crystal	space group	case	theory	atomic volume [Å^3/atom]	lab value
TiSi2-type TiGe2	-	+2% biaxial strain in the (100) plane	r²SCAN+D3(BJ)-ATM	16.1	unstrained TiGe2 (Fddd): volume 15.97 Å³/atom (diffraction)
BaPt2Au3	Cmmm	-	optPBE-vdW	21.7	-
C1 N2 V2 Zr1	Imm2	-	PET-OMat-S (machine-learned potential)	10.2	-
Al1 As1 Ga1 In2 P3	Cm	-	GFN1-xTB (tight binding)	23.9	-
Ag2 Mg1 Se4 Si1	I-42m	-	PET-OMAD-S (machine-learned potential)	24.5	-
Cl2 Sn1	C2/m	-	rVV10	27.7	Cl2 Sn1 (Pnma): volume 26.49 Å³/atom (diffraction)
Fe1 Si1 Y1	P4/nmm	-	optB88-vdW	17.6	-
Na2 Sn1 Sr1 Te4	I-42m	-	PET-MAD-S 1.6 (machine-learned potential)	32.5	-
Al4 Co3 Pt1	R3	-	DFT (r2SCAN)	12.7	-
RhNi3Al4	Im-3m	-	DFT-LDA	11.9	-
La1 Se2	C2/m	-	DFT (PBEsol)	28.5	-
F1 Mg2 N1	R-3m	-	PET-MAD-S 1.6 (machine-learned potential)	10.9	F1 Mg2 N1 (I41/amd): volume 11.00 Å³/atom (diffraction)
Zn2STe	P3m1	-1.5% uniaxial strain along [0001]	Stillinger-Weber (force field)	24.1	-
hexagonal Gd2O3	-	-	SevenNet-0 (machine-learned potential)	14.5	Gd2O3 (Ia-3): volume 15.70 Å³/atom (diffraction)
gamma-Si3N4	Fd-3m	-	DFT (r2SCAN)	8.3	Si3N4 (P63/m): volume 10.39 Å³/atom (200 K, diffraction)
K2PtCl4	P4/mmm	-	DFT (r2SCAN)	29.1	volume 29.23 Å³/atom (diffraction)
BiO2	C2/c	+2% uniaxial strain along [001]	DFT-LDA	14.1	unstrained BiO2 (C2/c): volume 13.98 Å³/atom (diffraction)
In3AlAs3Sb	Pmm2	at 1.5 GPa	N12-SX	27.7	-
Cd1 Cu2 Ge1 S1 Se3	Cm	at 2 GPa	PET-OMat-S (machine-learned potential)	22.2	-
Lu2AgC	R-3m	-	hybrid DFT (HSE06)	19.8	-
Ca1 Mn3 O6	R3	-	r²SCAN50	10.5	Ca1 Mn3 O6 (P21/c): volume 10.85 Å³/atom (diffraction)
Co1 Fe3 Sn8	P422	-	BEEF-vdW	19.5	-
Cs2 Rb6 Se1 Te3	Fmm2	-	SevenNet-0 (machine-learned potential)	52.8	-
Fr2 Te2 Zn1	Ibam	-	DFT (r2SCAN)	45.2	-
Ga3 I4 In1 Se4	P1	-	rVV10	32.8	-
Ag9 Au1	P4/mmm	-	PET-OMat-S (machine-learned potential)	17.9	-
Al1 C2 Si1 Ti4	P-6m2	-	DFT (r2SCAN)	13.4	-
K1 Sb1 Sn1	R3m	-	vdW-DF2	40.7	K1 Sb1 Sn1 (P63mc): volume 35.89 Å³/atom (diffraction)
Al1 B2 N3	P-4m2	+1.5% biaxial strain in the (001) plane	hybrid DFT (HSE06)	7.3	-
Br1 I1 Pb1	R-3m	-	DFT-LDA	35.7	-
O1 Se3 Sr4	P4/mmm	-	DFT (PBEsol)	27.0	-
Cd1 Hg1 S1 Te1	Pm	-	Stillinger-Weber (force field)	29.1	-